DFT results

* Pt₂CuIn [P4/mmm], ε = +2% along [100], all other strain components zero: PBE mean distance to the nearest neighbour 2.795 Å, shortest distance from Pt to its first shell of neighbours 2.795 Å, longest distance from Pt to its first shell of neighbours 2.906 Å
* NiAs-type PtSb: PBE density of states within about 0.2 eV of the Fermi level 0.481 states/eV per atom
* IrMoO₅ [Amm2]: LAK density of states within about 0.2 eV of the Fermi level 0.245 states/eV per atom
* ReSSe [P6₃mc]: rev-vdW-DF2 lattice constant a 3.156 Å, lattice constant c 12.88 Å, density 8.887 g/cm³, mean distance to the nearest neighbour 2.443 Å, shortest distance from S to its first shell of neighbours 2.372 Å, longest distance from S to its first shell of neighbours 2.372 Å
* Na₆Cl₅Br [Cmmm], ε_biax = -0.5% in the (010) plane: PBE energy relative to the unstrained cell 0.361 meV/atom, mean in-plane stress, positive in tension -0.274 GPa
* 3C-SiC [F4̄3m]: RPBE volume 10.6 Å³ per atom [experimental value: volume 10.35 Å³/atom (diffraction)]
* SnC [P6₃mc]: PET-OMAD-S (machine-learned potential) lowest optical phonon at the zone centre (negative if imaginary) 49.70 cm⁻¹
* TaNbCN [Pmm2]: PBE volume 11.2 Å³ per atom
* MgHgW2O8 [P2]: HSE06@PBE calculated smallest direct gap 4.149 eV
* CsAu₃Se₂ [P3̄m1]: HSE06@PBE calculated smallest direct gap 2.542 eV
* SnGeSi₁₀ [Cm], ε_biax = -1% in the (100) plane: HSE06@PBE calculated band gap 1.01 eV
* Fe₃Co₂Ni [Cmmm], -1.5% [010] uniaxial strain: PBE longest distance from Co to its first shell of neighbours 3.081 Å, mean transverse strain 0.600 %